- orthorhombic Ti5Nb5Ge6 (space group Amm2), uniaxial [100] strain of +1.2%: PBEsol volume 16.5 A^3/atom
- cubic Mg4VN4 (space group P-43m): PBEsol magnetic moment per atom 0.11 μ_B/atom
- quartz-type GaAsO4: SevenNet-0 (machine-learned potential) volume 14.6 A^3/atom; vs experiment: volume = 13.61 Å³/atom (173 K, diffraction)
- CuPt-ordered GaP0.5As0.5 (space group R3m), +1.5% (0001) biaxial strain: GFN1-xTB (tight binding) lowest optical-branch frequency at the BZ center (negative for an imaginary mode) 59.18 cm^-1